DFT results

Calculations on a slab cut parallel to the (001) plane of CaLiAs (thickness ≈ 8 Å, Ba substituted for the outermost Ca) with GGA-PBEsol yield a calculated lowest direct band-gap energy E_dir of 0.509 eV. With HISS, we obtain for the (100) surface of Cs2YbCl4 in I4/mmm (10.6 Å film) a calculated lowest direct band-gap energy E_dir of 3.283 eV. Calculations on a (100)-oriented ZnBaOS surface in Pca2_1, #29 (15.6 Å thick layer) with HSE06 hybrid DFT yield a calculated lowest direct band-gap energy E_dir of 3.124 eV. With MS-PBEl, we obtain for a (001)-oriented Pb3S2Br2 surface in C2/m, #12 (7.6 Å thick layer) a calculated lowest direct band-gap energy E_dir of 1.999 eV. With HISS, we obtain for CoS2Cl2 in C2/m, #12 a calculated lowest direct band-gap energy E_dir of 2.075 eV. With HSE06 hybrid DFT, we obtain for a (010)-oriented Au2RbPSe4 surface in I222, #23 (12.0 Å thick layer) a calculated lowest direct band-gap energy E_dir of 2.683 eV. Calculations on a freestanding sheet of BiSc2SbTe6 in Cm, #8 (thickness 1 layer) with HSE06+D3 yield a calculated lowest direct band-gap energy E_dir of 1.645 eV. With HSE06 hybrid DFT, we obtain for a (010)-oriented Bi3PS3 surface in P2_1/m, #11 (10.2 Å thick layer) a calculated lowest direct band-gap energy E_dir of 0.444 eV. Calculations on a (11-20)-oriented IrLiRb2H6 surface in P-3m1, #164 (8.9 Å thick layer) with HSE06 hybrid DFT yield a calculated lowest direct band-gap energy E_dir of 3.108 eV. Calculations on 2H-WS2 in P6_3/mmc, #194 with HSE06@PBE yield a calculated lowest direct band-gap energy E_dir of 2.270 eV. When it is measured, the smallest direct gap is 1.97 eV (spectroscopic ellipsometry). With HSE06 hybrid DFT, we obtain for a (111)-oriented PdFr2Br6 surface in Fm-3m, #225 (12.4 Å thick layer) a calculated lowest direct band-gap energy E_dir of 2.067 eV. With r2SCAN meta-GGA, we obtain for a (010)-oriented wolframite-type TaGaO4 surface (16.7 Å thick layer) a calculated lowest direct band-gap energy E_dir of 3.832 eV. With r2SCAN+rVV10, we obtain for NiPt2Cs2Se4 in Fmmm, #69 a calculated lowest direct band-gap energy E_dir of 0.926 eV. Calculations on a (110)-oriented AuLa3S6 surface in P-1, #2 (14.2 Å thick layer) with HSE06 hybrid DFT yield a calculated lowest direct band-gap energy E_dir of 1.571 eV. Calculations on the (010) surface of In4GaP4Sb in Imm2 (6.3 Å film) with HSE06 hybrid DFT yield a calculated lowest direct band-gap energy E_dir of 0.842 eV. Calculations on a (101)-oriented Tl2SeI4 surface in I4/mmm, #139 (5.9 Å thick layer) with HISS yield a calculated lowest direct band-gap energy E_dir of 2.715 eV. Calculations on the (11-20) surface of NaAgCdSe2 in P3m1 (8.7 Å film) with GGA-PBEsol yield a calculated lowest direct band-gap energy E_dir of 1.498 eV. With PBEsol+D3, we obtain for a freestanding sheet of AlInCl6 in C2, #5 (thickness 1 layer) a calculated lowest direct band-gap energy E_dir of 3.996 eV. With HSE06 hybrid DFT, we obtain for a (001)-oriented BeLiN surface in P2_1/c, #14 (9.4 Å thick layer) a calculated lowest direct band-gap energy E_dir of 2.899 eV. With r2SCAN+rVV10, we obtain for a (110)-oriented InCsBr3 surface in Fm-3m, #225 (12.1 Å thick layer) a calculated lowest direct band-gap energy E_dir of 0.624 eV. Calculations on the (001) surface of Sr2La2O5 in Cmce (10.2 Å film) with HSE06 hybrid DFT yield a calculated lowest direct band-gap energy E_dir of 3.708 eV. Calculations on a (100)-oriented TaNa2CsS4 surface in I-42m, #121 (10.8 Å thick layer) with HSE06 hybrid DFT yield a calculated lowest direct band-gap energy E_dir of 3.405 eV. Calculations on InLi2RbCl6 in R-3, #148 with HSE06 hybrid DFT yield a calculated lowest direct band-gap energy E_dir of 5.478 eV. Calculations on a (100)-oriented MgCaGe surface in Pnma, #62 (14.8 Å thick layer) with GW (G0W0 from r2SCAN) yield a calculated lowest direct band-gap energy E_dir of 0.599 eV. Calculations on the (11-20) surface of BaBi2O6 in P-31m (5.6 Å film) with r2SCAN meta-GGA yield a calculated lowest direct band-gap energy E_dir of 1.624 eV. In experiments on bulk BaBi2O6 (P-31m), the optical gap is 2.6 eV (diffuse reflectance). Calculations on a (11-20)-oriented Mg2SrP2 surface in P-3m1, #164 (8.6 Å thick layer) with HSE06 hybrid DFT yield a calculated lowest direct band-gap energy E_dir of 2.243 eV. Calculations on a (11-20)-oriented Al4PAsSb2 surface in P3m1, #156 (8.3 Å thick layer) with HISS yield a calculated lowest direct band-gap energy E_dir of 2.039 eV. With SG4, we obtain for SnBr2 in P6_3/m, #176 a calculated lowest direct band-gap energy E_dir of 2.413 eV. Experiment gives SnBr2 (Pnma) a band gap of 3.4 eV (powder, 300 K, diffuse reflectance). With HSE06 hybrid DFT, we obtain for the (11-20) surface of Ga3BN2P2 in P3m1 (6.7 Å film) a calculated lowest direct band-gap energy E_dir of 2.079 eV. With LAK, we obtain for a (110)-oriented CoCaLiH6 surface in F-43m, #216 (4.7 Å thick layer) a calculated lowest direct band-gap energy E_dir of 3.219 eV. Calculations on the (11-20) surface of CsKNa2Te2 in P-3m1 (10.7 Å film) with sX-LDA yield a calculated lowest direct band-gap energy E_dir of 2.003 eV. With HSE12, we obtain for MgHg2S3 in Cmc21 a calculated lowest direct band-gap energy E_dir of 2.042 eV.